Simulation summary

| crystal | symmetry | case | functional | remark | result | observed |
|---|---|---|---|---|---|---|
| tetragonal PbTiO<sub>3</sub> | P4mm | - | DFT-PBE | doubtful: it relaxed to a cell whose proportions differ from the given one's by over 8% | atomic volume 13.9 Å3/atom | volume = 12.68 Å³/atom (298 K, diffraction) |
| monoclinic Be<sub>6</sub>TeSe<sub>5</sub> | Cm | - | PET-OMat-S (machine-learned potential) | - | G<sub>VRH</sub> 50.40 GPa; Young's modulus E in the Hill approximation 121.8 GPa; maximum phonon frequency at Γ (simulation cell) 549.5 1/cm; formation energy referenced to the F-43m phases of BeSe and BeTe 18.46 meV atom⁻¹; Voigt-Reuss-Hill Poisson ratio ν<sub>VRH</sub> 0.208; longitudinal wave velocity of the polycrystalline aggregate 5.586 km/s | - |
| tetragonal PbSnO<sub>2</sub> | P4mm | 2D form, 3 layers | rev-vdW-DF2 | - | mean nearest-neighbour distance 2.278 Å; height difference Δz between the highest and lowest atoms 12.54 Å; mean interlayer d-spacing 5.079 Å | - |
| ZrO2 | P42/nmc | (100) surface, 5.4 Å film | HSE06@PBE | - | valence band maximum below the vacuum level 5.89 eV | - |
| (010) monoclinic ordered Ga<sub>0.75</sub>In<sub>0.25</sub>N surface | Cm | 5.0 Å film | HSE06@PBE | - | calculated smallest direct gap 1.833 eV | Ga0.75In0.25N (alloy, wurtzite, P63mc): band gap = 2.71 eV (film, spectroscopic ellipsometry) |
| rhombohedral GeSb<sub>2</sub>Se<sub>4</sub> | R3m | 2D form, 1 layer | rSCAN | doubtful | valence band maximum below the vacuum level 5.02 eV | - |
| α-WO<sub>3</sub> | P4/nmm | P-for-O substitution (P<sub>O</sub>) (next to 1 W), 1 in 24 | SCAN | doubtful: the moment doesn't fit the electron count, so bands are partly filled on this k-mesh | calculated largest spacing between adjacent energy levels near the Fermi level 0.403 eV; calculated highest occupied to lowest unoccupied eigenvalue gap 0.000 eV | undoped WO3 (P21/c): band gap = 2.6 eV (bulk) |
| CoRu | Cmcm | (001) surface, 11.7 Å film | DFT (LDA) | - | magnetic moment 0.30 μB/atom | - |
| TaMoS4 | - | sheet | DFT (r2SCAN) | - | work function Φ 6.11 eV | - |
| Al2AsSb | P3m1 | neutral As vacancy (site 3 of 3), 48-atom cell | DFT-PBEsol | - | calculated highest occupied to lowest unoccupied eigenvalue gap 0.000 eV | - |
| trigonal Ge<sub>4</sub>Si<sub>3</sub>C | P3m1 | - | DFT-PBEsol | - | density of states N(E) averaged over approximately E<sub>F</sub> ± 0.2 eV 0.111 states/eV per atom | - |
| monoclinic NbW<sub>3</sub>S<sub>4</sub>Se<sub>4</sub> | Pm | neutral S antisite on the Se site (S<sub>Se</sub>) (site 1 of 4), 24-atom cell | GFN1-xTB (tight binding) | - | density of states N(E) averaged over approximately E<sub>F</sub> ± 0.4 eV 0.306 states/eV per atom | - |